Computed values

## Y₄Ag₂Sb (I-42d), (111)-oriented surface
r²SCAN+rVV10 results
surface energy γ: 1.22 J/m^2

## LaTmO₂Te (I4mm)
DFT-r2SCAN results
D_calc: 7.66 g/cm³

## Li2Mo2O7 (P-1)
r²SCAN+U+rVV10 results
magnetization M: 0.00 μB per atom

## Y3Sc2Ga3O12 (Ia-3d)
DFT-r2SCAN results
B0: 164 GPa

## Mn₂GeO₆ (P4₂/mnm)
r²SCAN+U results
D_calc: 5.53 g/cm³
formation energy with respect to competing phases: 1 meV per atom

## KNaCu₂TeS (Pmmn)
r²SCANh results
computed minimum direct band gap: 2.30 eV
D_calc: 3.21 g/cm³
formation energy with respect to competing phases: 43 meV per atom

## InGa₂F₉ (P321)
DFT-r2SCAN results
B0: 29 GPa

## MgTa2O6 (Pbcn)
DFT-r2SCAN results
volume: 11.5 Å³ per atom
observed: MgTa2O6 (P42/mnm): volume = 11.38 Å³/atom (diffraction)

## La3Cr2N6 (I4/mmm), compare: mixture
PBEsol against the same mixture relaxed again results
formation energy with respect to competing phases (PBEsol): 14 meV per atom

## zircon-type ScAsO₄
r²SCAN0 results
computed minimum direct band gap: 7.49 eV
D_calc: 4.49 g/cm³
formation energy with respect to competing phases: -126 meV per atom

## RbScTe2 (R-3m)
r²SCAN+rVV10 results
E_f: -1.47 eV per atom

## SrPb₂NdGaTi₃O₁₂ (P1)
DFT-r2SCAN results
remark: 4f moments left out
magnetization M: 0.00 μB per atom

## Na₅Li(C₂O₄)₃ (P-1)
r²SCAN+rVV10 results
shear modulus: 21 GPa
Young's modulus: 55 GPa

## AlNbReO6 (Cmmm)
DFT-r2SCAN results
magnetization M: 0.00 μB per atom

## YHgIO₆ (P312)
r²SCAN+rVV10 results
volume: 13.9 Å³ per atom

## K₂PdAu₂ (Cmce), (010)-oriented surface
r²SCAN+rVV10 results
vacuum work function: 2.00 eV

## TmMo6S8 (R-3)
DFT-r2SCAN results
D_calc: 6.16 g/cm³
formation energy with respect to competing phases: -15 meV per atom
DOS(EF): 0.37 per eV per atom

## BeTi₁₆V₇O₄₀ (P1)
r²SCAN+U results
magnetization M: 0.05 μB per atom

## Ag₂In₂HfTiS₈ (P222₁)
r²SCAN+rVV10 results
volume: 21.5 Å³ per atom

## SrRu2O8 (I-4)
DFT-r2SCAN results
D_calc: 3.88 g/cm³
formation energy with respect to competing phases: 91 meV per atom
cohesive energy per atom: 4.65 eV per atom

## Cs₈PdI₆ (Fm-3m), (311)-oriented surface
r²SCAN+rVV10 results
surface energy γ: 0.19 J/m^2

## GdVO4 (I41/amd)
DFT-r2SCAN results
E_f: -3.25 eV per atom

## Ni₃Be₂ (P4/mmm)
DFT-PBEsol results
E_f: -0.39 eV per atom

## OsSiTe (P21/c), (100) surface
DFT-r2SCAN results
surface energy γ: 1.15 J/m^2